According to DFT-HSE06, Ti<sub>4</sub>IrAu in P4/mmm, tetragonal has an E<sub>f</sub> of -0.61 eV per atom.

At the DFT-HSE06 level, Mo<sub>5</sub>Ir in Cmmm, orthorhombic shows an average DOS within approximately ±0.2 eV of the Fermi level of 0.737 states/eV per atom.

At the SOGGA level, Pd<sub>3</sub>Cu<sub>2</sub>Ge in Cmmm, orthorhombic (ε_[010] = -1%, uniaxial) shows a calculated band gap E<sub>g</sub> of 0.00 eV.

At the DFT-PBEsol level, BaV<sub>2</sub>PdO<sub>8</sub> in P-3, trigonal ((11-20) biaxial strain, ε = +2%) shows an E<sub>strain</sub> of 3.255 meV atom⁻¹ and an avg. in-plane stress (+ = tension) of 1.820 GPa.

At the DFT-r2SCAN level, Zr<sub>6</sub>C in P-31m, trigonal shows an E<sub>f</sub> of -0.27 eV per atom.

According to DFT-HSE06, TaCr<sub>2</sub>Mn in F-43m, cubic has an average DOS within approximately ±0.2 eV of the Fermi level of 0.298 states/eV per atom and an average band velocity magnitude at E<sub>F</sub> of 3.279 10⁵ m/s.

At the PET-MAD-S 1.6 (machine-learned potential) level, TiMoSi in Ima2 shows a shear sound speed (polycrystalline) of 4.224 km/s and a Debye temperature from elastic constants of 567.5 K.

According to DFT-r2SCAN, D019 MoCo<sub>3</sub> has an E<sub>f</sub> of 0.11 eV per atom. Measurements on it find a formation enthalpy of -21.2 kJ/mol (298 K, solid-electrolyte emf data).